First-principles data

| Crystal | Space group | Case | Theory | Remark | Result | experiment |
|---|---|---|---|---|---|---|
| ScRuGe2 | Fm-3m | - | DFT (PBE) | - | heat of formation -0.39 eV/atom | - |
| Cr4Cu3O8 | P-1 | - | PBE+U | - | maximum atom-resolved spin moment 3.600 Bohr magnetons | - |
| rock-salt CsCl | Fm-3m | - | PBEsol+D3 | without LO-TO splitting | top zone-centre optical mode 102 cm-1 | CsCl (Pm-3m): highest zone-centre phonon = 101 cm⁻¹ (film, far-infrared transmission) |
| Sc3LaN | Pm-3m | - | DFT-LDA | - | calculated bandgap 0.00 eV | - |
| KNaFeF4 | Amm2 | on the lattice of KNaMnF4 | DFT (PBEsol) | - | nearest-neighbor distance averaged over all atoms 2.168 angstrom; average Fe-site bond length (6 nearest neighbors) 2.052 angstrom | - |
| hcp Ta | - | - | EAM (force field) | doubtful: it relaxed to a cell whose proportions differ from the given one's by over 8%; without LO-TO splitting | top zone-centre optical mode 127 cm-1 | - |
| Mg3Pd3As4 | P-43m | +1.6% uniaxial strain along [111] | DFT-LDA | - | DOS within ~0.2 eV of EF 0.538 states/eV per atom | - |
| HfO2 | P42/mnm | on the lattice of RuO2 | revPBE | - | calculated bandgap 4.64 eV | unstrained HfO2 (phase not stated): band gap = 5.8 eV (approximate) |
| Li2AsPS6 | Cm | +3% biaxial strain in the (100) plane | GLLB-SC | - | electron effective mass m* 2.35 mₑ | - |
| HgGa2S4 | Ama2 | - | PBE+D3 | - | harmonic mean of the directional hole effective masses 0.424 mₑ | - |
| ordered In0.5Al0.5P | P3m1 | - | rSCAN | - | volume 22.9 Å^3/atom | - |
| Li2SbNbO6 | R-3 | - | DFT (PBEsol) | - | volume 10.5 Å^3/atom | - |
| delta′-Ti2N | - | - | DFT (PBE) | - | volume 12.7 Å^3/atom | volume = 12.58 Å³/atom (diffraction) |
| GaBN2 | P3m1 | - | DFT-LDA | - | harmonic mean of the directional hole effective masses 0.727 mₑ | - |
| Sb2GaP2As | Cm | - | DFT (PBE) | - | average Sb-site bond length (4 nearest neighbors) 2.827 angstrom | - |
| α-BiFeO3 | - | - | DFT (PBEsol) | - | calculated bandgap 0.83 eV | - |